Simulation summary

formula & space group & case & method & remark & result & experiment \\
\hline
PtSeTe & P$\bar{3}$m1 & -1.5% uniaxial strain parallel to [1$\bar{1}$00] & rVV10 & - & D(E) averaged from about 0.2 eV below to about 0.2 eV above E$_F$ 0.417 states/eV per atom; strain energy per atom 1.681 meV atom⁻¹; uniaxial stress (tension positive) -1.524 GPa & - \\
BaInP & P3m1 & - & PBEsol+D3(BJ) & - & E$_f$ -0.68 eV per atom & - \\
AlSnO$_3$ & P$\bar{3}$1m & at the lattice parameters of AlGeO$_3$ & PBEsol & - & calculated direct band gap 2.592 eV & - \\
Zn$_2$Hg$_2$SeTe$_3$ & P3m1 & - & MACE-MPA-0 (machine-learned potential) & - & E$_f$ -0.34 eV per atom & - \\
CoPtSi$_4$ & P4/mmm & - & HSEsol & doubtful & D(E) averaged from about 0.4 eV below to about 0.4 eV above E$_F$ 0.215 states/eV per atom & - \\
Mg3Y & Pm-3m & - & r²SCAN & - & D(E) averaged from about 0.2 eV below to about 0.2 eV above E$_F$ 0.798 states/eV per atom; avg. Fermi velocity v$_F$ 4.970 10⁵ m/s; isotropically averaged Drude plasma energy 5.000 eV; product of resistivity and electron mean free path, averaged over directions 11.62 10⁻¹⁶ Ω m² & - \\
HfSn3S6Se2 & R-3m & - & PET-MAD-S 1.6 (machine-learned potential) & - & compression modulus 43 GPa & - \\
V$_2$ZnN & P6$_3$/mmc & - & AM05 & - & D(E) averaged from about 0.2 eV below to about 0.2 eV above E$_F$ 0.677 states/eV per atom & - \\
Ca$_2$AgAuO$_4$ & C2/m & - & HSE06 & - & lowest optical phonon frequency at Γ (imaginary shown as negative) 76.03 cm-1 & - \\
LiNbO$_2$ & P6$_3$/mmc & - & r2SCAN+D3(BJ)-ATM & - & low-frequency dielectric constant 14.4 & - \\
CsMgAgTe$_2$ & I$\bar{4}$m2 & - & HSE06 & doubtful: it includes the strain energy of another functional's geometry & E$_f$ -0.94 eV per atom & - \\
HgZn$_5$Se$_2$Te$_4$ & P3m1 & - & PBEsol & doubtful: the gap is so narrow that the bands may be inverted & average electron effective mass 0.05 mₑ & - \\
Cd$_2$Zn$_2$S$_3$Se & P3m1 & - & PBEsol & - & harmonic mean of the directional hole effective masses 0.330 mₑ; isotropic shear modulus μ (Hill approximation) 21.06 GPa; polycrystalline Young's modulus (Hill) 56.91 GPa; elastic stiffness coefficient c$_{11}$ 89.82 GPa; elastic stiffness coefficient c$_{12}$ 47.92 GPa & - \\
Au$_2$AgSb$_2$Sn & P$\bar{4}$m2 & - & PBEsol & - & E$_f$ -0.01 eV per atom & - \\
Sr2AuO2Br & R-3m & - & HSE06 & - & calculated energy gap 3.88 eV & - \\
KTaAs2 & I-42d & -0.8% biaxial strain in the (001) plane & PBEsol & - & strain energy per atom 0.389 meV atom⁻¹; mean biaxial stress (tension positive) -0.233 GPa & - \\
InGaSb$_2$ & Cm & - & HSE06 & - & calculated energy gap 0.26 eV & Ga0.5In0.5Sb (alloy, F-43m): band gap 0.43 eV \\
Hf$_2$Rh & I4/mcm & - & PBEsol & - & calculated energy gap 0.00 eV & Hf2Rh (Ti2Ni type, Fd-3m): band gap 0 eV (a metal, no gap) \\
zinc-blende SiGe & - & +2.25% [110] uniaxial strain, lateral dimensions fixed & r²SCAN & - & lowest optical phonon frequency at Γ (imaginary shown as negative) 400.6 cm-1 & - \\
GaAl$_2$N$_2$Sb & I$\bar{4}$m2 & - & PBEsol & - & D(E) averaged from about 0.2 eV below to about 0.2 eV above E$_F$ 0.460 states/eV per atom; isotropically averaged Drude plasma energy 5.368 eV; free-carrier plasma energy in the ab plane 6.274 eV; c-axis Drude plasma frequency 2.775 eV; product of resistivity and electron mean free path, averaged over directions 13.49 10⁻¹⁶ Ω m²; basal-plane ρλ 11.34 10⁻¹⁶ Ω m² & - \\
Fe5Ga & Cmmm & -1.6% biaxial strain in the (001) plane & HSE06 & - & average volume per atom 12.6 Å³ per atom & - \\
Cs$_4$BeP$_2$ & R$\bar{3}$m & - & HSE06 & - & average volume per atom 40.9 Å³ per atom & - \\
SnZrI$_6$ & R$\bar{3}$ & - & PBEsol & without LO-TO splitting & top zone-centre optical mode 161 cm-1 & - \\
ZnSiO$_3$ & Amm2 & - & MACE-MPA-0+D3(BJ) (machine-learned potential) & - & average volume per atom 13.2 Å³ per atom & ZnSiO3 (C2/c): volume 11.05 Å³/atom (diffraction) \\